DFT results

monoclinic Sb2O3 (P21/c); HSE06+D3(BJ) (remark: without LO-TO splitting); top zone-centre optical mode: 687 1/cm; vs expt.: Sb2O3 (Pccn): highest zone-centre phonon 683.3 cm⁻¹ (powder, Raman)
Sc3VO4Br4 (Fmm2), at 1.5 GPa; CHGNet 0.3.0+D3(BJ) (machine-learned potential); minimum optical phonon frequency ω_min at the Γ point (imaginary modes negative): 23.40 1/cm
trigonal PbSn2Se2Te (P3m1); DFT-r2SCAN (remark: doubtful: the cell may not be fully relaxed); c-axis lattice parameter: 10.72 angstrom; average nearest-neighbor distance: 3.056 angstrom
tetragonal Ba2GaTaO6 (P4/mmm); PBE0-1/3; calculated band gap: 4.00 eV
monoclinic Cu2CdGeSeTe3 (Cm); MACE-MPA-0 (machine-learned potential); Voigt–Reuss–Hill shear modulus: 16.53 GPa; Hill Young's modulus E_H: 44.09 GPa; Voigt-Reuss-Hill Poisson ratio ν_VRH: 0.333; longitudinal wave velocity of the polycrystalline aggregate: 3.415 km/s; transverse elastic wave velocity in the polycrystal: 1.707 km/s; Debye temperature Θ_D from the average sound velocity: 187.1 K
orthorhombic ZnBiI (Cmcm), uniaxial [001] strain of +1.6%; MACE-MPA-0+D3(BJ) (machine-learned potential); energy relative to the unstrained structure: 0.639 meV/atom; uniaxial stress σ (positive in tension): 0.374 GPa
trigonal TiMo2Si2C5 (P3m1); DFT-r2SCAN (remark: without LO-TO splitting); top zone-centre optical mode: 796 1/cm
trigonal RaCd2Bi2 (P-3m1); DFT-PBEsol; cell volume per atom: 34.8 Å³/atom